Calculated properties

LaZnSi (P-6m2), +3% biaxial strain in the (0001) plane by r2SCAN-L => average volume per atom 23.3 Å3/atom
half-Heusler TiIrAs (F-43m) by HSE => calculated bandgap 1.56 eV
Pd₅AuCu₂ (I4/mmm) by EAM (force field) => average volume per atom 14.4 Å3/atom
Si4C3Ge (P-43m), at 3 GPa by PET-OMAD-S (machine-learned potential) (remark: metallic, and in good metals electrons carry most of the heat; the lattice part leaves out scattering by electrons, so may be too high) => average lattice thermal conductivity at 300 K 74.04 W/m-K, κl,avg (300 K, no isotope scattering) 89.34 W/m-K
HfTiPd₂W₂ (Imm2), +0.75% uniaxial strain along [010] by SCAN => density of states within about 0.2 eV of the Fermi energy 0.982 states/eV per atom
BaAl₂O₄ (barium aluminate) (C2) by HSE => average volume per atom 14.9 Å3/atom [measured: BaAl2O4 (P6322): volume 14.82 Å³/atom (diffraction)]
Al₂B₂N₂SbAs (Cm) by GGA-PBEsol => bulk modulus K 133 GPa
Ti₂CoIr₃ (R-3m) by HSE => calculated bandgap 0.00 eV
Ca4NBiTe (Cmcm) by vdW-DF3-opt2 => ΔHf -1.31 eV atom⁻¹
BaCaF4 (I41/amd), on the lattice of SrCaF4 by HSE => calculated minimum direct energy gap 9.520 eV
Si₂Cl (R-3m) by rev-vdW-DF2 (remark: doubtful: two programs disagree under rev-vdW-DF2) => lattice thermal conductivity in the c direction at 300 K 0.943 W/m-K
LaY₃Sc₄Sb₄ (I4mm) by rSCAN (remark: doubtful: it includes the strain energy of another functional's geometry) => ΔHf -1.01 eV atom⁻¹
LaHgHfBi₃ (P2₁/m) by GGA-PBEsol => average volume per atom 27.9 Å3/atom
Ni5AlAs (P4/mmm) by SevenNet-l3i5 (machine-learned potential) (remark: without LO-TO splitting) => ω_max(Γ) 316 cm-1
NiAs-type magnesium selenide by GGA-PBEsol => G_VRH 35.19 GPa, E_VRH 89.34 GPa, elastic stiffness coefficient c11 113.3 GPa, elastic stiffness coefficient c12 46.78 GPa, elastic stiffness coefficient c13 29.91 GPa
TlCdPCl₆ (P312) by GW (G0W0@PBEsol) => calculated bandgap 3.92 eV
L12 Cu₃Al by DFT-LDA => density of states within about 0.2 eV of the Fermi energy 0.288 states/eV per atom, average electron speed at the Fermi level 10.78 10⁵ m/s, direction-averaged Drude plasma frequency 9.085 eV, directionally averaged resistivity–mean free path product 6.796 10⁻¹⁶ Ω m²
ZnAu₂Al (P4/mmm) by r2SCAN+SOC => average volume per atom 15.7 Å3/atom
RbKTl₂Cu₄Te₄ (C2/m) by SevenNet-l3i5 (machine-learned potential) => bulk modulus K 28 GPa
In₄Te₂SeS (R3m) by N12 => hole conductivity effective mass (directional harmonic mean) 0.163 m_0
In2Al3N5 (I-4m2), on the lattice of In2Ga3N5 by HSE => lowest q = 0 optical phonon frequency ν_opt (minus sign if imaginary) 96.77 cm-1
Sc₄InAl₃N₈ (R3m) by GGA-PBEsol => average volume per atom 10.3 Å3/atom
NaMg₄PAs₂ (P4/mmm) by r²SCAN => calculated bandgap 1.17 eV
Hf₂TiVN₂ (Pm) by rMS-RPBEl => density of states within about 0.2 eV of the Fermi energy 0.437 states/eV per atom
TiPd₂Zn (I4/mmm) by PET-OMAD-S (machine-learned potential) => G_VRH 58.19 GPa, E_VRH 155.5 GPa, elastic stiffness coefficient c11 192.6 GPa, elastic stiffness coefficient c12 138.6 GPa, elastic stiffness coefficient c13 136.5 GPa, elastic stiffness coefficient c33 216.3 GPa
Sb₃AlSe₂S₂Te₂ (Cm) by M05-2X => calculated minimum direct energy gap 3.297 eV
spinel MgTi₂O₄, +1% biaxial strain in the (110) plane by GGA-PBEsol => lowest q = 0 optical phonon frequency ν_opt (minus sign if imaginary) 171.2 cm-1
Mg₂AgAlSe₄ (I-42m) by HSE => elastic stiffness coefficient c13 45.59 GPa, elastic stiffness coefficient c33 64.33 GPa, elastic stiffness coefficient c44 25.49 GPa, Hill-averaged Poisson ratio 0.345, polycrystalline longitudinal elastic wave velocity vl 4.365 km/s, transverse wave speed cT in a polycrystalline solid 2.125 km/s
ScAl₃AsS₃ (Immm) by PET-OMAD-S (machine-learned potential) => G_VRH 20.58 GPa, E_VRH 56.18 GPa, frequency of the highest optical mode at Γ in the computed cell 299.2 cm-1, Hill-averaged Poisson ratio 0.365, polycrystalline longitudinal elastic wave velocity vl 5.269 km/s, transverse wave speed cT in a polycrystalline solid 2.430 km/s
MgSbTe₂Br (C2/m) by r²SCAN (remark: without LO-TO splitting) => ω_max(Γ) 237 cm-1
La₂Mn₂O₃S₂ (I4/mmm), on the lattice of La2Fe2O3S2 by GGA-PBEsol (remark: without LO-TO splitting) => ω_max(Γ) 556 cm-1
Be3Hg2ZnSe6 (P3m1) by r²SCAN => mass density 6.126 g/cm^3, mean NN distance 2.346 Å, length of lattice vector a 3.896 Å, cell parameter along the c axis 19.95 Å, average distance from the Se site to the atoms in its nearest-neighbour shell 2.410 Å